Computed values

1. Al1 Sc2 Zn1 in P4/mmm, No. 123: r2SCAN meta-GGA unit-cell parameter a 3.333 Å, length of lattice vector c 6.789 Å, crystal density 4.013 g/cm3, average nearest-neighbor distance 2.888 Å, minimum first-shell coordination distance d_min of Zn 2.872 Å, maximum first-shell Zn–neighbour separation r_max 2.872 Å
2. bcc Ba: DFT (PBEsol) unit-cell parameter a 4.879 Å, crystal density 3.927 g/cm3, average nearest-neighbor distance 4.225 Å, d_min(Ba–any atom) 4.225 Å; vs experiment: a = 5.02 Å (bcc, 298 K), density 3.65 g/cm³ (293 K)
3. rock-salt InAs in Fm-3m: r2SCAN meta-GGA unit-cell parameter a 5.683 Å, crystal density 6.866 g/cm3, average nearest-neighbor distance 2.842 Å, minimum first-shell coordination distance d_min of As 2.842 Å, maximum first-shell As–neighbour separation r_max 2.842 Å; vs experiment: InAs (F-43m): density 5.66 g/cm³ (given as specific gravity)
4. Cd1 Mg1 O4 Zn2 in P-42m, No. 111: r2SCAN meta-GGA unit-cell parameter a 4.697 Å, length of lattice vector c 4.645 Å, crystal density 5.370 g/cm3, average nearest-neighbor distance 2.003 Å
5. Hg2 S5 Se1 Zn4 in R3m, No. 160: HSE06 hybrid DFT unit-cell parameter a 3.976 Å, length of lattice vector c 58.90 Å, crystal density 5.573 g/cm3, average nearest-neighbor distance 2.385 Å, minimum first-shell coordination distance d_min of Se 2.450 Å, maximum first-shell Se–neighbour separation r_max 2.628 Å
6. La1 N2 in I4/mmm, No. 139: r2SCAN meta-GGA unit-cell parameter a 3.730 Å, length of lattice vector c 6.237 Å, crystal density 6.390 g/cm3, average nearest-neighbor distance 1.694 Å
7. P1 S4 Sc1 in P-1, No. 2: r²SCAN+D3(BJ) unit-cell parameter a 6.190 Å, b 6.441 Å, length of lattice vector c 6.653 Å, crystal density 2.592 g/cm3, average nearest-neighbor distance 2.119 Å, average distance d_avg from P to the 4 nearest atoms 2.041 Å
8. Cu1 Ta2 in P21/m, No. 11: r2SCAN meta-GGA unit-cell parameter a 2.782 Å, b 4.564 Å, length of lattice vector c 7.557 Å, crystal density 14.78 g/cm3, average nearest-neighbor distance 2.665 Å, conventional-cell β 94.47 °
9. AgInGeSe4 in I-4, +1.5% uniaxial strain along [001]: HSE06 hybrid DFT unit-cell parameter a 5.829 Å, length of lattice vector c 11.17 Å, crystal density 5.348 g/cm3, average nearest-neighbor distance 2.454 Å, minimum first-shell coordination distance d_min of Se 2.377 Å, maximum first-shell Se–neighbour separation r_max 2.679 Å
10. V5Pt in Cmmm: DFT (PBEsol) unit-cell parameter a 4.287 Å, b 12.27 Å, length of lattice vector c 3.009 Å, crystal density 9.438 g/cm3, average nearest-neighbor distance 2.509 Å
11. Mg1 O1, +1.5% uniaxial strain along [111]: r2SCAN meta-GGA unit-cell parameter a 4.210 Å, crystal density 3.587 g/cm3, average nearest-neighbor distance 2.105 Å, minimum first-shell coordination distance d_min of Mg 2.105 Å, maximum first-shell Mg–neighbour separation r_max 2.105 Å, average transverse strain -0.201 %; vs experiment: unstrained Mg1 O1 (Fm-3m): a = 4.21 Å (powder, X-ray diffraction); unstrained Mg1 O1 (periclase, Fm-3m): density 3.58 g/cm³ (298 K)
12. Ag3Au5 in Amm2: r2SCAN meta-GGA unit-cell parameter a 4.830 Å, b 5.714 Å, length of lattice vector c 10.12 Å, crystal density 15.55 g/cm3, average nearest-neighbor distance 2.854 Å
13. RuPd2Al3 in P4/mmm: r2SCAN meta-GGA unit-cell parameter a 3.071 Å, length of lattice vector c 8.794 Å, crystal density 7.905 g/cm3, average nearest-neighbor distance 2.588 Å, average distance d_avg from Ru to the 8 nearest atoms 2.568 Å
14. Ti5Ru in Cmmm: r2SCAN meta-GGA unit-cell parameter a 4.524 Å, b 13.94 Å, length of lattice vector c 3.093 Å, crystal density 5.798 g/cm3, average nearest-neighbor distance 2.658 Å
15. Gd3 O1 Zr1 in P-4m2, No. 115: DFT (PBEsol) unit-cell parameter a 4.798 Å, length of lattice vector c 4.792 Å, crystal density 8.717 g/cm3, average nearest-neighbor distance 2.595 Å
16. Ga2 Y1 Zn2 in I4/mmm, No. 139: r2SCAN meta-GGA unit-cell parameter a 4.096 Å, length of lattice vector c 10.69 Å, crystal density 6.650 g/cm3, average nearest-neighbor distance 2.584 Å, minimum first-shell coordination distance d_min of Ga 2.534 Å, maximum first-shell Ga–neighbour separation r_max 2.534 Å